DFT results

Formula & Symmetry & Case & measured & Theory & Result \\
\hline
Li5AuCl6 & C2/m & - & - & DFT-LDA & formation energy -1.66 eV/atom \\
V2CO & R-3m & -4.5% biaxial strain in the (0001) plane & - & WC & theoretical band gap 0.00 eV \\
Sn2ZrTiO6 & P4/mmm & - & - & GGA-PBEsol & volume 13.0 Å³/atom \\
TiSi$_2$O$_6$ & C2, No. 5 & -0.5% biaxial strain in the (100) plane & - & GGA-PBEsol & lattice constant a 9.414 Å; lattice constant b 4.940 Å; lattice constant c 5.660 Å; density 2.525 g/cm³; mean distance to the nearest neighbour 1.647 Å; shortest distance from Ti to its first shell of neighbours 1.802 Å \\
PdPb$_4$ & Ccce, No. 68 & +1% uniaxial strain along [010] & - & MACE-MPA-0 (machine-learned potential) & volume 28.7 Å³/atom \\
Ga2PAs & R-3m & on the lattice of Al2PAs & - & GGA-PBEsol & mean distance to the nearest neighbour 2.543 Å; mean distance from the Ga site to its 6 nearest neighbours 2.575 Å \\
NaPdGa$_8$ & C2/m, No. 12 & - & - & GGA-PBEsol & formation energy -0.16 eV/atom \\
bismuth oxyselenide & I4/mmm, No. 139 & -1.5% uniaxial strain along [001] & - & HSEsol & theoretical band gap 0.95 eV \\
ordered Na$_{0.75}$Li$_{0.25}$S & P3m1, No. 156 & -1% biaxial strain in the (0001) plane & - & DFT-LDA & volume 18.9 Å³/atom \\
NaCl-type yttrium monosulphide & - & at 6 GPa & YS (Fm-3m) at ambient pressure: volume 20.65 Å³/atom (diffraction) & WC & volume 19.4 Å³/atom \\
ordered AlSb$_{0.25}$As$_{0.75}$ & P-43m, No. 215 & on the lattice of Ga4SbAs3 & - & GFN1-xTB (tight binding) & bulk modulus 36 GPa \\
alpha-Mg3Bi2 & P-3m1 & - & bulk modulus 38.4 GPa (resonant ultrasound spectroscopy) & PET-OMAD-S (machine-learned potential) & bulk modulus 39 GPa \\